Compound, Symmetry, System, Theory, Result, observed
hexagonal Pb2SeZr6, P-62m, -, r²SCAN, energy of formation -0.57 eV/atom, -
orthorhombic B2CrSi2, Pnnm, -, PBE, bulk modulus 179 GPa, -
rhombohedral B2LiO6Ta, R-3, -, HSE06, net moment 0.00 μB/atom, -
NaTaTeO6, P21, -, HSE06, computed least direct gap 4.17 eV, -
spinel MnFe2O4, Fd-3m, element: Mn, PBEsol+U+V (U and V by linear response), largest moment of an atom by PBEsol+U+V 3.99 μB, -
CoF3, Pbam, -, "r2SCAN+U fit to orders, Monte Carlo", Néel temperature by the fit to orders 532 K, CoF3 (perovskite): Néel temperature = 460 K
rhombohedral Co2Ge2Li3, R-3m, -, r²SCAN, computed band gap 0.00 eV, -
KCuZrSe3, Cmcm, -, HSE06, computed least direct gap 1.00 eV, "band gap = 0.9 eV (powder, diffuse reflectance)"
orthorhombic CsCuHfSSe2, Cmcm, -, r²SCAN, volume 25.5 Å³/atom, -
trigonal As2O6Sr, P-31m, -, HSE06, computed least direct gap 6.00 eV; density 4.96 g/cm³; energy above competing phases -81 meV/atom, -
tetragonal INd2O2, I4/mmm, -, r²SCAN, volume 21.8 Å³/atom, -
PrOS, Cmce, -, PBE, energy of formation -2.49 eV/atom, -
tetragonal Bi2ClEuO4, P4/mmm, -, r²SCAN, density 8.13 g/cm³; energy above competing phases -97 meV/atom; cohesive energy 4.44 eV/atom, -
monoclinic CoFeHO4, C2/m, -, r2SCAN+rVV10, computed band gap 0.00 eV, -
hexagonal BiFTe, P6_3mc, -, DD-RSH-CAM with spin-orbit coupling, computed band gap 0.96 eV, -
GeO2, I213, -, PBE, energy of formation -1.52 eV/atom, GeO2 (phase not stated): formation enthalpy = -580 kJ/mol (298 K)
tetragonal Lu2O5SrZn, I4/mcm, -, r²SCAN, net moment 0.00 μB/atom, -
rhombohedral Co5Na3O8, R-3m, -, r2SCAN+U, density 5.45 g/cm³; energy above competing phases 15 meV/atom, -
tetragonal GeHfS, P4/nmm, -, r²SCAN, shear modulus 90 GPa; Young's modulus 220 GPa, -
cubic CoF6KRb2, Fm-3m, -, r²SCAN, density 3.91 g/cm³; energy above competing phases -27 meV/atom; cohesive energy 4.01 eV/atom, -
tetragonal AlAs2Ni4, P4_2/mnm, -, r²SCAN, volume 13.3 Å³/atom, -
orthorhombic CoFO2Sr, Pmmm, -, r2SCAN+U, energy of formation -2.37 eV/atom, -
cubic CrOsTa2, Fm-3m, -, r²SCAN, energy of formation -0.31 eV/atom, -
tetragonal H5K3Pt, P4/mbm, -, r²SCAN, computed band gap 3.47 eV, -